First-principles data

r²SCAN+rVV10 run on (111) orthorhombic RhCuAl₂ surface (space group Cmme, No. 67) finished: γ_surf = 2.1 J m⁻²
r2SCAN run on trigonal NaZr₂N₃ (space group P3̄m1, No. 164) (remark: with a line 90% as strong at 459 cm⁻¹) finished: position of the strongest Raman peak above 50 cm⁻¹ = 610 cm⁻¹
r2SCAN run on (202̄1) hexagonal YCo₄B surface (space group P6/mmm, No. 191) finished: γ_surf = 2.2 J m⁻²
RPBE run on (201) orthorhombic Cu₂NiGe surface (space group Pmmn, No. 59) (remark: relaxed again to a volume 9% larger than its try's) finished: adsorption energy of atomic hydrogen at the GGA-RPBE level = -0.32 eV
r2SCAN run on rutile CrO2 (space group P42/mnm) finished: V/N = 9 Å³ per atom [observed: volume 9.50 Å³/atom (diffraction)]
r2SCAN run on hexagonal Ta₃C₂N (space group P6₃/mmc, No. 194) finished: bulk modulus = 342 GPa
r2SCAN run on rhombohedral CuZn₂Al₃O₈ (space group R3̄m, No. 166), V_O⁰ finished: ΔM_tot per vacancy = 0.52 Bohr magnetons
r2SCAN run on trigonal ordered Mg₀.₂Zn₀.₈S (space group P3m1, No. 156) finished: density = 3.78 g/cm^3, formation energy with respect to competing phases = 44 meV atom⁻¹, cohesive energy per atom = 3.31 eV atom⁻¹
r²SCAN with independent particles and HSE06's gap, at long wavelengths run on Ag5CuV2O8 (space group P1), gap: HSE06, wavelength: 589, thickness: 500 finished: static refractive index in the independent-particle approximation = 2.42, long-wavelength birefringence in the independent-particle approximation = 0.101
the study of a defect (r²SCAN+rVV10, against HSE06's band edges) run on tetragonal Ca₃SnTe₄ (space group I4/mmm, No. 139), Hᵢ finished: E_form (mid-gap Fermi level, growth conditions favoring the defect) = 1.77 eV
r²SCAN+rVV10 run on monoclinic Bi₄Te₅ (space group C2/m, No. 12) finished: V/N = 40 Å³ per atom
r2SCAN run on (101) orthorhombic MnScTiO₄ surface (space group Imma, No. 74) finished: γ_surf = 1.3 J m⁻²
r2SCAN run on tetragonal Nb₂VO₃ (space group P4/mmm, No. 123) finished: bulk modulus = 234 GPa
r²SCAN+rVV10 run on Tm2MgCS2 (space group P-3m1) finished: shear elastic modulus = 79 GPa, E = 191 GPa
r2SCAN run on trigonal Ag₅Cr₃O₁₂ (space group P3̄m1, No. 164) finished: V/N = 13 Å³ per atom
HSE06 run on AlAs finished: net spin moment = 0.0 μB per atom
the study of doping limits (r²SCAN+rVV10, against HSE06's band edges) run on Si6Se (space group I-4m2) finished: n-type doping limit (E_CBM − EF) = -1.51 eV, Fermi-level limit for hole doping, measured upward from the top of the valence band = -0.56 eV
r²SCAN+rVV10 run on orthorhombic MnSn₅O₁₂ (space group Pmmm, No. 47) finished: bulk modulus = 216 GPa
r2SCAN run on BaHf4N6 (space group P2/m), (001) surface finished: γ_surf = 0.6 J m⁻²
r2SCAN run on rhombohedral KHf₂(AsO₄)₃ (space group R3̄c, No. 167) finished: formation energy = -2.3 eV atom⁻¹
r²SCAN+rVV10 run on orthorhombic GaAsO₄ (space group C222₁, No. 20) finished: formation energy = -1.7 eV atom⁻¹ [observed: GaAsO4 (P3121): formation enthalpy -240.6 kcal/mol (298 K)]
HSE06 run on orthorhombic GaVSiO₅ (space group Pnma, No. 62) finished: net spin moment = 0.0 μB per atom
r²SCAN+U run on CuMnTeO6 (space group P42nm) finished: shear elastic modulus = 73 GPa, E = 195 GPa
r²SCAN+rVV10 run on orthorhombic AlNbI₈ (space group Cmcm, No. 63) finished: net spin moment = 0.0 μB per atom